Simulation summary

InNa3O2 [Pmmm, orthorhombic] by DFT-PBEsol -> E_form -0.93 eV per atom
cubic PbTiO3 [Pm-3m], at 8 GPa by DFT (LDA) -> calculated E_g 1.51 eV
W2MoO9 [Cmmm, orthorhombic], biaxially strained by +0.8% in the (001) plane by DFT-PBEsol -> elastic strain energy 2.415 meV/atom, mean in-plane stress (negative in compression) 3.585 GPa
In3GaAs4 [R3m, rhombohedral] by DFT-HSE06 -> calculated direct band gap 0.323 eV; vs experiment: In0.75Ga0.25As (alloy, F-43m): band gap = 0.57 eV (12 K, band-to-band photoluminescence peak)